We ran AM05 on KInS2 [P3m1] (remark: doubtful: the cell is unstable against strain in DFT) and found that its elastic constant C11 is 67.01 GPa, its elastic constant C12 is 29.88 GPa, its elastic constant C13 is 21.79 GPa, its elastic constant C33 is 92.64 GPa and its elastic constant C44 is -18.41 GPa.
We ran r2SCAN on scheelite CaWO<sub>4</sub> (+2.25% shear, axes [001] and [110]) and found that its mean distance to the nearest neighbour is 1.893 Å, its shortest distance from Ca to its first shell of neighbours is 2.413 Å and its longest distance from Ca to its first shell of neighbours is 2.492 Å.
When ordered SbSeBr<sub>0.25</sub>Cl<sub>0.75</sub> [P3m1] (under uniaxial strain of -3.6% in the [1-100] direction, other dimensions fixed) is calculated with r2SCAN+D3(BJ) (remark: without LO-TO splitting), the top optical phonon is 232 cm-1.
When LaOsSi3 [I4mm] is calculated with SCAN, the volume is 18.1 Å³/atom.
We ran HSE06 on cubic antiperovskite Mg<sub>3</sub>NSb and found that its calculated band gap is 1.40 eV. As measured, Mg3NSb (Pm-3m) has a smallest direct gap of 1.3 eV (film, 295 K, optical absorption onset).
We ran HISS on PdAu intermetallic [R-3m] and found that its density of states within about 0.4 eV of the Fermi level is 0.423 states/eV per atom.
When B2 PdCu [Pm-3m] is calculated with r2SCAN+SOC, the volume is 13.2 Å³/atom. When it is measured, the volume is 13.34 Å³/atom (diffraction).
We ran TPSS on Nb<sub>5</sub>TaC<sub>3</sub>N<sub>3</sub> [P3m1] and found that its density of states within about 0.4 eV of the Fermi level is 0.402 states/eV per atom.
We ran PBEsol on Sn<sub>3</sub>Si<sub>11</sub> (tin silicide) [R3m] (remark: without LO-TO splitting) and found that its top optical phonon is 475 cm-1.
We ran MS0 on Y4AsP2Te [Cmmm] (on the lattice of Sc4AsP2Te) and found that its density of states within about 0.2 eV of the Fermi level is 0.173 states/eV per atom.
When orthorhombic OsB<sub>2</sub> ((001) biaxial strain, ε<sub>∥</sub> = +2%, ε<sub>⊥</sub> = 0) is calculated with PBEsol, the calculated band gap is 0.00 eV. Experimentally, unstrained OsB2 (orthorhombic, Pmmn) has a band gap of 0 eV (metallic, no gap).
We ran HISS on Ba<sub>2</sub>Sc<sub>2</sub>P<sub>2</sub>C [I4/mmm] and found that its calculated band gap is 0.00 eV.
When HfRuIrAl intermetallic [F-43m] is calculated with PET-OMat-S (machine-learned potential), the bulk modulus is 209 GPa.
When MgWSe<sub>4</sub> (magnesium tungsten selenide) [P2/c] is calculated with PBEsol, the elastic Debye temperature is 200.4 K.
We ran MACE-MPA-0 (machine-learned potential) on Cu<sub>6</sub>SiO<sub>8</sub> [F-43m] and found that its shear modulus (Hill average) is 3.94 GPa, its Young's modulus (Hill average) is 11.48 GPa, its elastic constant C11 is 46.69 GPa, its elastic constant C12 is 44.47 GPa, its elastic constant C44 is 8.52 GPa and its Poisson's ratio (Hill average) is 0.458.
We ran PBEsol on NaYSSe [R3m] and found that its elastic constant C13 is 23.95 GPa, its elastic constant C33 is 63.24 GPa, its elastic constant C44 is 24.85 GPa, its Poisson's ratio (Hill average) is 0.234, its longitudinal speed of sound in a polycrystal is 4.603 km/s and its transverse speed of sound in a polycrystal is 2.711 km/s.